Sr₂OsTaO₆ (C2/m, monoclinic) / Meep, on r2SCAN / wire-grid polarizer extinction ratio at 365 nm: 8.1 dB / wire-grid polarizer transmittance at 365 nm: 60 %
Li6Sr5 (Cmmm) / GGA-PBEsol / V/N: 36.3 Å^3/atom
ZnBeGe₂N₄ (Pc, monoclinic), temperature: 300 / Boltzmann equation in r2SCAN / orientation-averaged phonon thermal conductivity at room temperature from r²SCAN Boltzmann transport calculations: 44.27 W/mK / minimum principal component of κ_ph(300 K) from the BTE at the r²SCAN level: 41.39 W/mK / lattice thermal conductivity anisotropy ratio κ_max/κ_min at room temperature (BTE, r2SCAN): 1.12 / average frequency-normalised phonon linewidth at room temperature (Boltzmann transport, r2SCAN): 0.38 % / relative coherence contribution to the lattice thermal conductivity at room temperature (BTE, r2SCAN): 0.34 %
PtS2 (R-3m) / r2SCAN+D4 / net magnetic moment μ: 0.00 μB per atom
TiVFe₆ (P4/mmm, tetragonal) / r²SCAN / net magnetic moment μ: 1.34 μB per atom
(103)-oriented Tb₃Ni₄Si₄ surface (Immm, orthorhombic), treated as non-magnetic / r²SCAN / surface energy γ: 1.64 J/m²
LiNbO3-type zinc tin trioxide (R3c, rhombohedral) / HSE / aa component of the lattice thermal conductivity tensor at room temperature (phonon Boltzmann equation, DFT-HSE06): 7.32 W/mK / lattice thermal conductivity along the b axis at room temperature from the Boltzmann transport equation with HSE06: 7.32 W/mK / HSE06 lattice thermal conductivity κ_lat in the c direction at room temperature from the phonon Boltzmann equation: 8.39 W/mK / Λ at κ_cum/κ_L = 0.5 (HSE06 phonon BTE, 300 K): 53.2 nm / average isotopically pure lattice thermal conductivity at room temperature (BTE, HSE06): 7.77 W/mK / relative contribution of four-phonon processes to the scattering of heat-carrying modes at room temperature, from the Boltzmann transport equation with HSE06: 14.3 %
AgCd2AlTe4 (I-42m) / r²SCAN / bulk modulus: 43 GPa
ZrV3O9 (Cc) / r2SCAN+U / density: 2.92 g cm⁻³ / energy above the convex hull of competing phases: 50 meV atom⁻¹
YSe₃ (Cmcm, orthorhombic) / rev-vdW-DF2 / net magnetic moment μ: 0.00 μB per atom
Cd₅Al₂Te₈ (I4̄m2, tetragonal) / r2SCAN+rVV10 / enthalpy of formation: -0.52 eV per atom
CuNbO₃ (C2/m, monoclinic) / HSEsol / calculated minimum direct energy gap: 2.40 eV / density: 4.99 g cm⁻³ / energy above the convex hull of competing phases: 22 meV atom⁻¹; vs experiment: smallest direct gap = 2.09 eV (powder, diffuse reflectance)